Calculated properties

| Crystal | Symmetry | System | Method | Remark | Result | experiment |
|---|---|---|---|---|---|---|
| BeZnO2 | I-42d | Au substituting for Be, 1 in 8 | HSE06@PBE | - | calculated widest band gap in the vicinity of the Fermi level 1.614 eV; calculated gap between the highest occupied and lowest unoccupied levels 1.231 eV; total spin moment ms of the cell 1 μ_B; maximum local spin moment 0.318 μ_B | - |
| ZrGeO4 | Cmmm | (010) slab, 13.5 Å thick film | GGA-PBE | - | electron affinity (EA) 6.1 eV | - |
| In4AlP3As2 | R3m | (11-20) slab, 6.3 Å thick film | HSE | - | ionization energy 5.6 eV | - |
| CoAl2O4 spinel | - | Co-site Ga (GaCo), 1 in every 8 substituted | r2SCAN+rVV10 | doubtful: the moment doesn't fit the electron count, so bands are partly filled on this k-mesh | total spin moment ms of the cell 2.593 μ_B; maximum local spin moment 2.381 μ_B | - |
| Sn6SiGeO16 | Immm | - | DFT-LDA | - | directionally averaged hole effective mass (harmonic mean) 1.559 m_0; energy of mixing ΔE_mix (reference states: Sn3GeO8 and Sn3SiO8, both in space group Cmmm) 2.103 meV/atom | - |
| SnHfGe2 (tin hafnium germanide) | R3m | Ge-site As (AsGe) (next to 3 Hf and 1 Sn), with 7.14% arsenic | GGA-PBE | - | a-axis lattice constant 4.345 angstrom; lattice constant c 21.60 angstrom; avg. dopant–NN distance (4 neighbors) 2.684 angstrom; atomic volume change ΔΩ/Ω0 -0.250 % | - |
| AlGa3O6 | Cm | - | GGA-PBEsol | - | E_f -2.3 eV per atom | - |
| MgSiO3 | C2/m | - | MACE-MPA-0 (machine-learned potential) | - | G_Hill 57.32 GPa; VRH Young's modulus 154.6 GPa | MgSiO3 (bridgmanite (perovskite)): shear modulus 175 GPa (polycrystal, 298 K, Brillouin scattering); MgSiO3 (phase not stated): Young's modulus 90 GPa (ceramic) |
| In2Bi | P-6m2 | (11-20) surface, 10.9 Å film | GGA-PBEsol | - | mean nearest-neighbour distance 3.161 angstrom; distance between the top and bottom atomic planes of the slab 8.355 angstrom; minimum atomic pair distance r_min 3.085 angstrom | - |
| CaGe2 | P63mc | Zn substituting for Ge (site 2 of 2), 1 in 16 | GGA-PBEsol | - | substitutional energy 0.5 eV | - |
| greenockite (CdS) | - | (10-10) slab, 7.2 Å thick film | PBE0@PBE | - | calculated bandgap energy 3.2 eV | bulk CdS (P63mc): band gap 2.42 eV |
| Cd4HgS5 (cadmium mercury sulfide) | R3m | (11-20) slab, 8.3 Å thick film | GGA-PBEsol | - | electron affinity (EA) 4.5 eV | - |
| GeSiCSn | P6_3mc | Ge-site Al (AlGe), 1 in every 8 substituted | vdW-DF-cx | doubtful: it includes the strain energy of another functional's geometry | substitutional energy 0.6 eV | - |
| NaBiSSe | R3m | (11-20) slab, 6.1 Å thick film | GGA-PBEsol | - | electron affinity (EA) 4.0 eV | - |
| PtCuAl4 intermetallic | I422 | neutral antisite Cu on the Al sublattice (CuAl), cell size N_atoms = 24 | r²SCAN | - | N(E) within ~0.4 eV of EF 0.350 states/eV per atom | - |
| zincblende SiGe | - | (110) slab, 9.9 Å film with H-terminated surfaces | r2SCANh | - | calculated lowest direct bandgap 1.806 eV | - |